Calculated properties

Compound  Symmetry  Case  Method  Computed energy gap [eV]  experiment
YCoFeSi2  I-4m2  -  PBEsol  0.00  -
YSiGe  P6/mmm  4 + 4 superlattice  HSE12s  0.00  -
Nb₃Sb  Pm-3n, no. 223  -  sX-LDA  0.00  band gap = 0 eV (a metal, no gap)
HfTiSeTe₃  Pm, no. 6  -  M11-L  0.00  -
HfZrFeNi  Amm2, no. 38  -  HISS  0.00  -
TaMnNi₂  I4/mmm, no. 139  -  r2SCAN-L  0.00  -
BaPbZn2Sb2F2  P4mm  1 + 1 superlattice  r2SCAN  0.26  -
AsTeS₂  P1, no. 1  -  r2SCAN  0.89  -
MgCo₂Zn₃Sn₂  P3m1, no. 156  -  vdW-DF2  0.00  -
Ca₂Sn₂AsP  P4mm, no. 99  -  HSE06  0.00  -
Co₂Pt  Pnma, no. 62  -  PBEsol+DMFT  0.00  -
MoWAg2CuAl3  P4mm  1 + 1 superlattice  HSE06  0.00  -
CoNiGa₂  P4/mmm, no. 123  SL with (m, n) = (4, 4)  PBEsol  0.00  -
L21 FeCo₂Al  -  -  PBEsol+DMFT  0.00  -
RbF  Cmcm, no. 63  -  HSE06  8.04  RbF (Fm-3m): optical gap = 9.5 eV (lowest absorption peak)
Al₂Te₃  I4₁md, no. 109  -  HSE06  2.45  Al2Te3 (phase not stated): band gap = 2.5 eV